Formula, Space group, Theory, Bulk modulus [GPa], experiment
Hg2SiTe4, "I-4, No. 82", r2SCAN+rVV10, 34, -
orthorhombic LaBO3, -, r²SCAN, 113, -
GeSe, Pnnm, r2SCAN+rVV10, 29, GeSe (Pnma): bulk modulus 37.9 GPa
MnNiSn, "Cmcm, No. 63", r²SCAN, 119, -
Co4PtGa5, R-3m, r²SCAN, 180, -
Ac2Cu2O5, Ima2, r2SCAN+U, 142, -
Mg2Zn3Ti5O15, Cc, r2SCAN+U, 190, -
ScCuGe, "F-43m, No. 216", r²SCAN, 107, -
NbNOF6, "I213, No. 199", r2SCAN+rVV10, 25, -
Sc12C5S7, "P-31m, No. 162", r²SCAN, 128, -
Ba6Ni5O15, "R32, No. 155", r2SCAN+U, 109, -
LiAlSi7As2, P63mc, r²SCAN, 65, -
Ta2ReMn, "Fm-3m, No. 225", r²SCAN, 271, -
ZnPdO2, P42/mmc, r²SCAN, 164, -
Na3SbSeS3, "R3c, No. 161", r2SCAN+rVV10, 24, -
IrSi3As3, "Cm, No. 8", r²SCAN, 121, -
Ti2Ta2N5, "C2/m, No. 12", r²SCAN, 274, -
BaNd2MnSeS4, "C2/m, No. 12", r²SCAN, 61, -
NaGe3N4, "Pbca, No. 61", r2SCAN+rVV10, 144, -
Bi3V3O11, "R-3, No. 148", r²SCAN, 86, -
La3AuIn2, P-3m1, r²SCAN, 54, -
MgV2O5, "Cmcm, No. 63", r2SCAN+U, 111, -
AgBiTi2O6, "R3, No. 146", r²SCAN, 127, -
Mg3W2Mo3N10, "P63/mmc, No. 194", r²SCAN, 291, -